Calculated properties

BiLi2K (space group Pmmn, No. 59) by DFT (PBEsol) -> directionally averaged hole effective mass (harmonic mean) 0.155 mₑ, G_VRH 10.71 GPa, Young's modulus (Voigt–Reuss–Hill average) 26.28 GPa, highest Γ-point phonon frequency of the simulation cell 374.4 cm-1, Voigt-Reuss-Hill Poisson ratio ν_VRH 0.227, polycrystalline longitudinal elastic wave velocity vl 2.806 km/s
Hg3BeSeTe3 (space group R3m, No. 160) by r2SCAN meta-GGA -> density ρ 7.251 g/cc, mean nearest-neighbor separation 2.631 Å, a-axis lattice constant 4.412 Å, unit-cell edge length c 43.72 Å, ⟨dNN⟩ (Be site, 4-fold coordination) 2.582 Å
RbTaF3 (space group Pm-3m), -0.75% biaxial strain in the (001) plane by r2SCAN meta-GGA -> mean density of states in a window of roughly ±0.2 eV centred on EF 1.101 states/eV per atom, ΔE vs. the undeformed cell 0.471 meV atom⁻¹, mean biaxial stress (tension positive) -0.878 GPa
copper(I) tetrabromoaluminate (CuAlBr4) (space group I-4, No. 82) by r2SCAN meta-GGA -> volume per atom 29.6 A^3/atom [measured: CuAlBr4 (P-42c): volume 29.04 Å³/atom (293 K, diffraction)]
MnP-type PdSi (space group Pnma), -3% biaxial strain in the (001) plane, other dimensions held by r2SCAN meta-GGA (remark: without LO-TO splitting) -> top zone-centre optical mode 414 cm-1
HgTe (space group P3221), +1% biaxial strain in the (11-20) plane by HSE06 hybrid DFT -> calculated band-gap energy 1.44 eV [measured: unstrained HgTe (phase not stated): band gap 0.0 eV (zero-gap material)]
ordered Zn2Ga0.5Al0.5 (space group Pmmm, No. 47) by DFT (PBEsol) -> B0 82 GPa
Mg3Rh3Ge (space group R-3m) by HSE06 hybrid DFT -> volume per atom 15.9 A^3/atom